First-principles data

Gd3Ga5O12 (Ia-3d); r2SCAN+D4; spin moment per Gd atom: 6.88 μ_B
tetragonal O₃PbTi; rev-vdW-DF2; E_f: -2.5 eV/atom; vs experiment: formation enthalpy -286.5 kcal/mol (distorted CaTiO3 type, 298 K)
Hf₂La₂O₇ pyrochlore; vdW-DF-cx; E_f: -3.7 eV/atom
C15 TaV2 (Fd-3m); revTPSS; cell volume per atom: 15 Å^3/atom; vs experiment: volume 15.29 Å³/atom (diffraction)
ZnCr2O4 (Fd-3m); r2SCAN+rVV10; lattice constant a: 8.294 angstrom; vs experiment: a = 8.33 Å (295 K, powder X-ray diffraction)
Fe₂Ta (P6₃/mmc); GGA-PBEsol; cell volume per atom: 12 Å^3/atom
Sn₃Y₅ (P6₃/mcm); HSE; E_f: -0.9 eV/atom; vs experiment: formation enthalpy -582.4 kJ/mol, or -0.7545 eV/atom (calorimetry)
paraelectric H₂O₄PRb (I4̄2d); rVV10; E_f: -1.9 eV/atom; vs experiment: formation enthalpy -1562.9 kJ/mol (298 K)
fcc Ir (Fm-3m); revTPSS; G_iso: 250 GPa; aggregate Young's modulus: 619 GPa; ν_iso: 0.239; C11: 656 GPa; C12: 265 GPa; C13: 265 GPa; vs experiment: shear modulus 220 GPa (298 K), Young's modulus 517 GPa (polycrystal, annealed), Poisson's ratio 0.262 (fcc, 298 K, annealed), C11 600 GPa (single crystal, 294 K), C12 242 GPa (single crystal, 300 K)
orthorhombic O₃TiY; r²SCAN; calculated band gap: 0.1 eV; vs experiment: band gap 1.0 eV (perovskite, Mott insulator)
monoclinic Li2ZrO3 (C2/c); LAK; lattice constant a: 5.467 angstrom; length of lattice vector b: 9.072 angstrom; c lattice constant: 5.476 angstrom; lattice angle β: 113.02 degrees; vs experiment: a = 5.422, b = 9.022, c = 5.419 Å (neutron powder diffraction, on the paper's own axes)
CaP₂Zn₂ (P3̄m1), geometry: r2SCAN; HSE06 with spin-orbit coupling; calculated min. direct gap: 1.92 eV
Ag3VO4 (C2/c); HSEsol; cell volume per atom: 14 Å^3/atom; vs experiment: volume 14.58 Å³/atom (100 K, diffraction)
La₄Ni₃O₁₀ (Cmce); optB86b-vdW; calculated band gap: 0.0 eV
zincblende BP (F4̄3m); r²SCAN; cohesive energy per atom: 5.27 eV/atom; vs experiment: cohesive energy 984 kJ/mol, or 5.1 eV per atom (heats of formation)
spinel CoCr2O4 (Fd-3m); LAK; magnetic moment per atom: 0.4 μB/atom; vs experiment: saturation moment per atom 0.0257 μB (spinel, 0 K)
α-Fe2O3 (R-3c); PBE+U; lattice constant a: 5.096 angstrom; c lattice constant: 13.940 angstrom; vs experiment: a = 5.03, c = 13.76 Å (hematite, powder, natural mineral in iron ore, XRD Rietveld refinement)
cubic CdTe; r2SCANh; B0: 41 GPa; vs experiment: bulk modulus 42 GPa (zincblende, powder, high-pressure XRD)
LiGdF4 (I41/a); HSEsol; calculated band gap: 10.0 eV
cubic F₂Sr (Fm3̄m); r²SCAN; cell volume per atom: 16 Å^3/atom; vs experiment: volume 15.54 Å³/atom (diffraction)
rocksalt CTi; GGA-PBEsol; lattice constant a: 4.293 angstrom; vs experiment: a = 4.329 Å (fcc)
kyawthuite (BiSbO4) (C2/c); B3LYP (remark: the highest polar mode's); frequency of the q = 0 transverse optical mode: 686 1/cm
ErBiW2O9 (Pnma); B3LYP; E_f: -2.5 eV/atom
cubic O₂Zr (Fm3̄m); GGA-PBEsol; E_f: -3.5 eV/atom; vs experiment: O2Zr (monoclinic, P21/c): formation enthalpy -263.1 kcal/mol (298 K)